Calculated properties

r²SCAN+rVV10 run on Na2Ag2SnS4 [Ibam, No. 72] finished: enthalpy of formation = -0.64 eV/atom
GGA-PBE run on CsAlGeSe4 [I222, No. 23] finished: enthalpy of formation = -0.84 eV/atom
r²SCAN0 run on Cs2ThCl6 [P-3m1] finished: enthalpy of formation = -2.55 eV/atom [observed: formation enthalpy -2.451 eV/atom (298 K, solution calorimetry in hydrochloric acid)]
GGA-PBE run on LaRu2B6 [Immm, No. 71] finished: enthalpy of formation = -0.42 eV/atom